Simulation summary

Al₂As₆Ga₃In (space group P31m), (0001) plane strained biaxially by -0.8% / PBEsol / unit cell dimension a: 6.942 Å / c-axis length: 6.685 Å / density: 4.925 g/cm3 / mean nearest-neighbor separation: 2.453 Å / distance from arsenic to the closest atom in its first coordination shell: 2.421 Å / largest As–ligand distance in the first coordination shell: 2.623 Å
MnRb₂Te₂ (space group Ibam), (001) plane strained biaxially by -1.5% / PBEsol / unit cell dimension a: 7.437 Å / length of lattice vector b: 14.31 Å / c-axis length: 7.045 Å / density: 4.262 g/cm3 / mean nearest-neighbor separation: 3.068 Å / distance from tellurium to the closest atom in its first coordination shell: 2.714 Å [experiment: MnRb2Te2 (Ibam): a = 7.667, b = 14.571, c = 6.996 Å (diffraction, on the paper's own axes)]